compound & space group & case & method & remark & theoretical E_gap [eV] & expt. \\
\hline
chalcopyrite ZnSnP2 & I-42d & +2% biaxial strain in the (110) plane & HSE06 & - & 1.40 & unstrained ZnSnP2 (I-42d): band gap = 1.45 eV (298 K) \\
cadmium carbodiimide (CdCN2) & R-3m & ε_biax = -2.4% in the (0001) plane & HSE06 & - & 3.59 & - \\
Pd2Te3 & R-3 & - & LAK & - & 0.00 & - \\
Ni3Co & P6_3/mmc & - & MS-B86bl & - & 0.00 & - \\
Mg2GeS4 & Fd-3m & - & HSE06 & - & 1.32 & - \\
NaLiZnS2 & P3m1 & +0.75% biaxial strain in the (0001) plane & HSE06 & - & 2.97 & unstrained NaLiZnS2 (alloy, P-3m1): band gap = 3.41 eV (UV-Vis transmission) \\
KMgIrCl6 & P312 & constrained to the RbMgIrCl6 lattice & DD-r²SCANH & - & 5.69 & - \\
C3H20N4O10 & Fmm2 & pressurized to 3 GPa & r²SCAN+D3(BJ)-ATM & - & 5.83 & - \\
InS & Pnnm & +3% uniaxial strain along [100] & PBEsol & doubtful: it relaxed to a cell whose proportions differ from the given one's by over 8% & 0.96 & unstrained InS (β, orthorhombic, Pnnm): band gap = 2.07 eV (indirect) \\
silicon(IV) selenide (SiSe2) & P-3m1 & constrained to the SiS2 lattice & N12-SX & - & 0.78 & unstrained SiSe2 (phase not stated): band gap = 2.4 eV \\
Ta3Ru3AgAl & Pmm2 & constrained to the Mo3Ru3AgAl lattice & r²SCAN+SOC & - & 0.00 & - \\
monoclinic FeNbO4 & P2/c & - & LDA+U & - & 1.62 & optical gap = 2.04 eV (monoclinic, powder, diffuse reflectance) \\
BaNb6O16 & Amm2 & - & r²SCANh & - & 2.91 & - \\
MgLa2TiO6 & R-3 & - & TM & - & 3.33 & - \\
PdNi3B2 & Fmm2 & under uniaxial strain of -1% in the [100] direction & BEEF-vdW & - & 0.00 & - \\
W2Ru7Co3 & Pm & - & HSE06 & - & 0.00 & - \\
K5CuBi2 & R-3m & - & sX-LDA & - & 0.32 & - \\
Zr5Ni2Au & P-4m2 & - & GAM & - & 0.00 & - \\
Cu4SrCS & P-6m2 & - & SCAN & - & 0.00 & - \\
cadmium gallium oxide (CdGa2O4) & P-42m & - & DD-r²SCANH & - & 4.09 & CdGa2O4 (Fd-3m): band gap = 3.5 eV (powder, diffuse reflectance) \\
CrMo2C2 & R-3m & - & HSE06 & - & 0.00 & - \\
Nb6Cu7 & R-3m & - & HSE06 & - & 0.00 & - \\
monoclinic Ba2BiTaO6 & - & under uniaxial strain of +2% in the [100] direction & BLYP & - & 2.61 & Ba2BiTaO6 (R-3): band gap = 3.2 eV (film, 40 nm, optical absorption) \\
CdHfSiO5 & C2/c & - & SCAN0 & - & 5.54 & - \\
TiMo3Se6Te2 & Imm2 & pressurized to 8 GPa & vdW-DF-cx & - & 0.00 & - \\
ordered Hg0.5Zn0.5Se & Cm & uniaxially strained by +1.5% along [11-20], zero transverse strain & PBEsol & - & 0.00 & - \\
C4Cl4S3 & P-1 & pressurized to 2 GPa & HSE06+D3 & - & 2.96 & - \\
Pd3Au2Ga2 & C2/m & under uniaxial strain of -2% in the [001] direction & HSE12s & - & 0.00 & - \\
C10H8ClN3 & P-1 & - & DSH & - & 5.03 & - \\
ordered Sn0.8Ge0.2Te & I4/mmm & under uniaxial strain of +3% in the [001] direction & HSE06 & - & 0.34 & - \\
C7H10O5 & P2_1 & pressurized to 0.5 GPa & r²SCAN+D3(BJ) & - & 4.92 & - \\
Zr2Ti5C3N4 & R3m & ε_biax = -1.2% in the (0001) plane & PBEsol & - & 0.00 & - \\